First-principles data

Q: What does DFT (r2SCAN) give for Sr₂AuTaO₆ [I4/m]?
A: The formation energy per atom is -2.46 eV/atom.

Task: estimate the r2SCAN+rVV10 result for RbF [Pm3̄m].
Answer: formation energy per atom -2.89 eV/atom
In the lab, RbF (B1, Fm-3m) shows a formation enthalpy of -557.7 kJ/mol, or -2.89 eV/atom (298.15 K).

Q: What does DFT (r2SCAN) give for CsMg₄Ga₂Ge₂ [P4/mmm]?
A: The formation energy per atom is -0.12 eV/atom.

Task: estimate the DFT (r2SCAN) result for KLi3Au2 [P4/nmm] (no spin).
Answer: formation energy per atom -0.35 eV/atom

Task: estimate the DFT (r2SCAN) result for HoNiB4 [I4/mmm].
Answer: formation energy per atom -0.64 eV/atom

Task: estimate the r2SCAN+D4 result for PSBr [P2₁/c].
Answer: formation energy per atom -0.28 eV/atom

Task: estimate the DFT (r2SCAN) result for Cs2ZrTeI4 [P4mm].
Answer: formation energy per atom -1.43 eV/atom

Task: estimate the DFT (r2SCAN) result for reedmergnerite (NaSi₃BO₈).
Answer: formation energy per atom -2.86 eV/atom

Task: estimate the hybrid DFT (HSE06) result for Rb2AgInF6 [Fm-3m].
Answer: formation energy per atom -2.48 eV/atom

Task: estimate the DFT (r2SCAN) result for ThIrAl [P6̄2m].
Answer: formation energy per atom -1.02 eV/atom

Task: estimate the r2SCAN+rVV10 result for BaCu₂Se₂ [Pnma].
Answer: formation energy per atom -1.06 eV/atom

Task: estimate the r2SCAN+rVV10 result for ZnGeTe₂ [P3m1].
Answer: formation energy per atom -0.24 eV/atom

Q: What does DFT (r2SCAN) give for RhPtSn [Pnma]?
A: The formation energy per atom is -0.38 eV/atom.

Task: estimate the r2SCAN+rVV10 result for RbKAsP₂ [Fmmm].
Answer: formation energy per atom -0.54 eV/atom

Q: What does rev-vdW-DF2 give for NaAcTi₂O₆ [R3]?
A: The formation energy per atom is -3.22 eV/atom.

Task: estimate the r2SCAN+rVV10 result for CsGeI₃ [Amm2].
Answer: formation energy per atom -0.93 eV/atom

Q: What does DFT (PBE) give for In₄AsTe₄I [Pmm2]?
A: The formation energy per atom is -0.30 eV/atom.

Task: estimate the DFT (r2SCAN) result for B20 PdGa.
Answer: formation energy per atom -0.66 eV/atom
In experiments on it, the formation enthalpy is -143.2 kJ/mol (powder, direct synthesis calorimetry).

Q: What does DFT (r2SCAN) give for BaAu2Si2 [I4/mmm]?
A: The formation energy per atom is -0.47 eV/atom.

Task: estimate the r2SCAN+D4 result for HgBrF [P-3m1].
Answer: formation energy per atom -1.01 eV/atom

Task: estimate the r2SCAN+rVV10 result for RbKTe₂ [P6̄2m].
Answer: formation energy per atom -1.00 eV/atom

Task: estimate the DFT (r2SCAN) result for AcNi₂Bi₂ [P4/nmm].
Answer: formation energy per atom -0.42 eV/atom

Q: What does r2SCANh give for Li₄SrBi₂ [P6₃/mmc]?
A: The formation energy per atom is -0.81 eV/atom.

Task: estimate the r2SCAN+rVV10 result for beta-Ta₂H.
Answer: formation energy per atom -0.20 eV/atom
Experimentally, Ta2H (phase not stated) has a formation enthalpy of -32.6 kJ/mol (single crystal, 298 K).